At the r2SCAN level, Sc₃AlN₄ in P4/mmm, No. 123 shows a mean atomic volume of 10.7 Å³ per atom.
At the PBEsol level, Zn6SSe2Te3 in P3m1 shows a mean atomic volume of 24.6 Å³ per atom.
According to PBEsol, Sc2InBN4 in P2/m has a mean atomic volume of 12.7 Å³ per atom.
At the PET-OMat-S (machine-learned potential) level, Ni₃AgAl₄ in Cmmm, No. 65 shows a mean atomic volume of 13.1 Å³ per atom.
Experiment gives CdS (F-43m) a volume of 24.81 Å³/atom (diffraction). According to PBEsol, CdS (cadmium monosulfide) in P6₃mc, No. 186 has a mean atomic volume of 24.9 Å³ per atom.
According to EAM (force field), PdCuAl₂ in P-3m1, No. 164 has a mean atomic volume of 17.4 Å³ per atom.
At the PET-MAD-S 1.6 (machine-learned potential) level, Pd6AlBi in P4/mmm shows a mean atomic volume of 15.9 Å³ per atom.
According to PET-OMat-S (machine-learned potential), In₅Bi₃ in I4/mcm, No. 140 (at 2 gigapascals) has a mean atomic volume of 28.6 Å³ per atom.
At the PBEsol level, MgSc₂PbO₆ in Imm2, No. 44 shows a mean atomic volume of 12.1 Å³ per atom.
At the SevenNet-l3i5 (machine-learned potential) level, normal spinel cobalt gallate shows a mean atomic volume of 10.8 Å³ per atom.
At the r2SCAN level, MoWO₆ in P4/mmm, No. 123 (biaxial ε∥ = +1%, (001) plane) shows a mean atomic volume of 13.9 Å³ per atom.
At the r2SCAN level, ZnSiN₂ (zinc silicon nitride) in R-3m, No. 166 shows a mean atomic volume of 8.6 Å³ per atom.
At the SCAN level, NbP (niobium monophosphide) in P-6m2, No. 187 shows a mean atomic volume of 15.9 Å³ per atom.
At the MACE-MPA-0 (machine-learned potential) level, Ni₄PtSi₃ in R3, No. 146 shows a mean atomic volume of 12.1 Å³ per atom.
At the PBEsol level, Ni₂GeSi in Pmn2₁, No. 31 shows a mean atomic volume of 12.5 Å³ per atom.
According to LDA, Cd₃Se₂Te in Imm2, No. 44 has a mean atomic volume of 29.4 Å³ per atom.